DFT results

Within LDA, CuCd₂GaTe₄ (space group I4̄2m) is found to have a cell volume per atom of 29.8 Å³/atom.
Within AM05, TiMo₂Ru (space group Immm) (on the lattice of TiV2Ru) is found to have a D(E) averaged from about 0.2 eV below to about 0.2 eV above EF of 0.605 states/eV per atom and a Fermi velocity averaged over the Fermi surface of 6.083 10⁵ m/s.
Within PBEsol, Ca2In4S5O3 (space group Cm) is found to have an electron band mass of 0.25 m_e.
WRu₃ (space group Pm3̄m) was studied in LDA (remark: doubtful: it includes the strain energy of another functional's geometry), where its relative total energy (P63/mmc phase taken as zero) equals 45.50 meV atom⁻¹.
Within r²SCAN+D3(BJ)+SOC, ScAu₄Zn (space group P1̄) is found to have a theoretical E_gap of 0.00 eV.
Within HSE06+BSE, BaTlO₆I (space group P312) is found to have a ground-state direct-exciton binding energy of 0.752 eV.
Within HSE06, AlSiTe₃ (space group P3̄1m) is found to have a theoretical minimum direct energy gap of 1.870 eV.
Sc₂Mn₃Ir (space group R3̄m) was studied in HSE06 (remark: doubtful: it relaxed to a cell whose proportions differ from the given one's by over 8%), where its theoretical E_gap equals 0.00 eV.
Within HSE06, Sr₂NbO₄ (space group I4/mmm) (+2% uniaxial strain along [110]) is found to have a theoretical E_gap of 0.00 eV.
Within PBEsol, Sn2Si2CGe3 (space group Amm2) (-4.5% uniaxial strain along [001]) is found to have a cell volume per atom of 21.0 Å³/atom.
kesterite-type copper manganese tin sulfide (on the lattice of Cu2MgSnS4) was studied in r2SCAN, where its largest atomic spin magnetic moment equals 4.273 μB. In the lab, unstrained Cu2MnSnS4 (I-42m) shows an ordered moment of 4.28 μB (single crystal, for Mn, 2 K, single-crystal neutron diffraction).
Within r²SCAN+D3(BJ)-ATM, monoclinic copper germanium sulfide (+0.75% biaxial strain in the (001) plane) is found to have a strain energy of 1.094 meV atom⁻¹ and an avg. in-plane stress (+ = tension) of 1.279 GPa.
Within r²SCAN+D3(BJ), titanium nitride iodide (space group P4/nmm) is found to have a minimum optical phonon frequency ω_min at the Γ point (imaginary modes negative) of -64.01 cm^-1.
In₅GaAs₂P₂Sb₂ (space group C2) was studied in MACE-MPA-0+D3(BJ) (machine-learned potential), where its ΔEf equals -0.14 eV per atom.
Be₂PN₃ (space group Cmc2₁) was studied in r2SCAN, where its cell length a equals 8.432 Å, its b lattice parameter equals 4.873 Å, its c-axis length equals 4.561 Å, its volumetric mass density equals 3.225 g/cm^3 and its average distance from each atom to its closest neighbor equals 1.658 Å. When it is measured, a = 8.461, b = 4.878, c = 4.569 Å (powder X-ray diffraction, on the paper's own axes).
Within r2SCAN, SnSi3 (space group P-4m2) (at 2 GPa) is found to have a cell length a of 4.000 Å, a c-axis length of 5.706 Å, a volumetric mass density of 3.691 g/cm^3, an average distance from each atom to its closest neighbor of 2.418 Å, a minimum first-shell distance around Sn of 2.542 Å and a distance from tin to the furthest atom in its first coordination sphere of 2.542 Å.